Calculated properties

Experiment gives O2Pb (P42/mnm) a volume of 13.88 Å³/atom (diffraction). We ran GAM on pyrite-type O2Pb and found that its atomic volume is 13.8 A^3/atom.
We ran r2SCAN meta-GGA on AsSe5Zr4 (C2/m) (-1.2% biaxial strain in the (001) plane) and found that its atomic volume is 23.4 A^3/atom.
When InPd2 (C2/m) is calculated with BEEF-vdW, the atomic volume is 17.5 A^3/atom.
When Al2Co2NiRu (P3m1) (at 2.5 GPa) is calculated with CHGNet 0.3.0 (machine-learned potential), the atomic volume is 11.9 A^3/atom.
When La2Mo4O15 (P21/c) is calculated with DFT (PBEsol), the atomic volume is 14.5 A^3/atom.
We ran DFT (PBEsol) on CuPt3Sn4Sr2 (P-4m2) and found that its atomic volume is 22.5 A^3/atom.
When ordered SnS1.5Se0.5 (Fmm2) (at 12 GPa) is calculated with r²SCAN+D3(BJ), the atomic volume is 19.1 A^3/atom.
Experiment gives Bi2CdO6 (P321) a volume of 13.93 Å³/atom (diffraction). When Bi2CdO6 (P-31m) is calculated with r2SCAN meta-GGA, the atomic volume is 14.2 A^3/atom.
Measurements on unstrained Si3U (Pm-3m) find a volume of 16.44 Å³/atom (diffraction). We ran LDA+SOC on Si3U (Pm-3m) (+0.5% biaxial strain in the (001) plane) and found that its atomic volume is 15.7 A^3/atom.
Experiment gives unstrained F5I (C2/c) a volume of 15.91 Å³/atom (diffraction). We ran PET-OMat-S+D3(BJ) (machine-learned potential) on F5I (Cmc21) (+2% biaxial strain in the (001) plane) and found that its atomic volume is 17.5 A^3/atom.
We ran optPBE-vdW on MnPt2 (C2/m) and found that its atomic volume is 15.2 A^3/atom.
When CaCl6Rh (R-3) is calculated with DFT (PBEsol), the atomic volume is 23.0 A^3/atom.
When Cd2PtSSe2 (P-3m1) is calculated with DFT (PBEsol), the atomic volume is 20.1 A^3/atom.
We ran r2SCAN meta-GGA on Zr3Pt2Si4 (C2/m) and found that its atomic volume is 16.7 A^3/atom.
We ran PET-OMat-S (machine-learned potential) on Pb8S5Se3 (Cm) (Cm order with 42% unlike pairs) and found that its atomic volume is 28.2 A^3/atom.
When Al4As7B3 (Imm2) is calculated with r2SCAN meta-GGA, the atomic volume is 18.7 A^3/atom.
When AsLa2Mg2Sb2 (I4/mmm) is calculated with MACE-MPA-0 (machine-learned potential), the atomic volume is 29.1 A^3/atom.
We ran DFT (PBEsol) on LiSc2RuO6 (C2/m) and found that its atomic volume is 11.0 A^3/atom.
We ran r2SCAN meta-GGA on Al3Ru2 (I4/mmm) (+1.5% uniaxial strain along [100]) and found that its atomic volume is 13.6 A^3/atom.
When ZnCu7 (Fm-3m) is calculated with r2SCAN meta-GGA, the atomic volume is 11.7 A^3/atom.
When Pb2SnSiSb4 (I-4) is calculated with r2SCAN meta-GGA, the atomic volume is 28.4 A^3/atom.
When B2InO6Sc (R-3) is calculated with PET-OMat-S (machine-learned potential), the atomic volume is 10.6 A^3/atom.
Experimentally, GaU (Cmcm) has a volume of 21.03 Å³/atom (diffraction). When GaU (Cmmm) (started as Cmcm) is calculated with MACE-MPA-0 (machine-learned potential), the atomic volume is 19.9 A^3/atom.
When AgIn2NiPd2 (P3m1) is calculated with BLYP, the atomic volume is 18.0 A^3/atom.